Calculated properties

DFT-r2SCAN run on ramsdellite titanium dioxide, As replacing O (AsO) (site 1 of 2), substituted fraction x = 1/16 finished: a-axis lattice constant = 9.527 Å, b-axis lattice constant = 2.980 Å, c = 5.093 Å, mean dopant-site bond length (CN = 3) = 2.481 Å, relative change in mean atomic volume = 6.159 %
DFT-r2SCAN run on MgZrPtPd [F-43m], Zn replacing Mg (ZnMg), substituted fraction x = 1/8 finished: a-axis lattice constant = 6.497 Å, mean dopant-site bond length (CN = 8) = 2.806 Å, relative change in mean atomic volume = -0.642 %
DFT-r2SCAN run on MgLa2Ir3Ge4 [C222] finished: a-axis lattice constant = 6.117 Å, b-axis lattice constant = 6.127 Å, c = 10.38 Å
DFT-r2SCAN run on Ti3Fe2Al [P4/mmm] finished: a-axis lattice constant = 2.936 Å, c = 9.597 Å, crystallographic density Dx = 5.664 g/cm³, nearest-neighbor distance averaged over all atoms = 2.584 Å, mean separation ⟨d⟩ between aluminum and its 12 closest neighbors = 2.837 Å
DFT-PBEsol run on TiMnGaC [P6_3mc] finished: a-axis lattice constant = 2.952 Å, c = 12.50 Å, crystallographic density Dx = 6.494 g/cm³, nearest-neighbor distance averaged over all atoms = 2.134 Å, shortest interatomic distance d_min = 1.918 Å
DFT-r2SCAN run on ZnAlAsSe [R3m] finished: a-axis lattice constant = 4.009 Å, c = 19.63 Å
DFT-PBEsol run on In7Te10 [R32] finished: a-axis lattice constant = 14.86 Å, c = 18.88 Å [experiment: a = 14.873, c = 18.91 Å (diffraction)]
DFT-PBEsol run on Co3Pd, (0001) film, about 8 Å thick finished: a-axis lattice constant = 5.123 Å, nearest-neighbor distance averaged over all atoms = 2.428 Å, separation of the outermost nuclei along the surface normal = 6.190 Å
DFT-r2SCAN run on tetragonal CsO2 [I4/mmm], Ba substituting for Cs, 1 in 8 finished: a-axis lattice constant = 4.297 Å, c = 7.160 Å, mean dopant-site bond length (CN = 10) = 2.802 Å, relative change in mean atomic volume = -4.552 %
DFT-r2SCAN run on PbTe2 [Pa-3] finished: a-axis lattice constant = 7.744 Å, crystallographic density Dx = 6.613 g/cm³, nearest-neighbor distance averaged over all atoms = 2.931 Å, shortest interatomic distance d_min = 2.758 Å
DFT-r2SCAN run on ordered Mg0.2Cd0.8Te [R3m], Br replacing Te (BrTe) (site 4 of 5), substituted fraction x = 1/20 finished: a-axis lattice constant = 4.642 Å, c = 56.59 Å, mean dopant-site bond length (CN = 4) = 2.921 Å, relative change in mean atomic volume = 0.686 %
DFT-r2SCAN run on BaGeP2 [I-42d] finished: a-axis lattice constant = 7.214 Å, c = 7.991 Å